DFT results

NdSbTe (space group P4/nmm) was studied in HSE06, where its density of states within about 0.2 eV of the Fermi level equals 0.069 states/eV per atom, its spin polarisation near the Fermi level equals -11.08 % and its largest spin moment on one atom equals 2.865 μB. When NdSbTe (P4/nmm) is measured, the ordered moment is 1.7 μB (for Nd, 1.8 K, neutron powder diffraction).
A slab model of the (110) surface of IrMnTaTi (~9 Å thick, outermost Ir replaced by Pd) was studied in LDA, where its calculated band gap equals 0.00 eV.
Within PBEsol+SOC, MnV2Br6 (space group C2/m, monoclinic) (remark: not the ground state) is found to have a largest spin moment on one atom of 4.421 μB and a largest orbital moment on one atom, in size of 0.010 μB.
Si replacing Sb (site 1 of 2) in CoMnSb (space group Fm-3m, cubic) (1-in-8 replacement) was studied in PBEsol, where its density of states within about 0.4 eV of the Fermi level equals 0.435 states/eV per atom, its spin polarisation near the Fermi level equals 26.02 %, its net spin moment of the cell equals 29.04 μB and its largest spin moment on one atom equals 3.427 μB.
A slab model of the (010) surface of InTi5 (~12 Å thick, outermost Ti replaced by Nb) was studied in HSE06, where its calculated band gap equals 0.00 eV.
Au replacing Cu in CuNiCoTi (space group Pmmm, orthorhombic) (1-in-8 replacement) was studied in vdW-DF3-opt2, where its density of states within about 0.4 eV of the Fermi level equals 0.486 states/eV per atom.
Within r²SCAN, a neutral vacant Y site in rock-salt yttrium monoselenide (space group Fm-3m, cubic) (supercell of 32 atoms) is found to have a density of states within about 0.4 eV of the Fermi level of 0.465 states/eV per atom.
The (100) face of La2CaO2 (space group I4/mmm, tetragonal) (t_film = 8.2 Å) was studied in HSE12, where its calculated band gap equals 0.00 eV.
Within r²SCAN+D3(BJ), SrCuGe (space group I41md) is found to have a density of states within about 0.2 eV of the Fermi level of 0.434 states/eV per atom.
Within HSE06, Fe replacing Si (site 1 of 2) in two-layer pseudowollastonite (monocalcium silicate) (space group C2/c, monoclinic) (1-in-6 replacement) is found to have a calculated widest gap near the Fermi level of 2.771 eV, a calculated gap between filled and empty levels of 2.771 eV, a net spin moment of the cell of 4 μB and a largest spin moment on one atom of 3.049 μB.
Within MS1, Se replacing Sb (next to 4 Ga) in AlGaAsSb (space group P3m1, trigonal) (1-in-9 replacement) (remark: doubtful: it includes the strain energy of another functional's geometry) is found to have a substitution energy of 0.09 eV.
Within PBEsol, the (001) face of NbK2Cl2Br4 (space group C2/m, monoclinic) (t_film = 11.8 Å) is found to have a density of states within about 0.2 eV of the Fermi level of 1.035 states/eV per atom.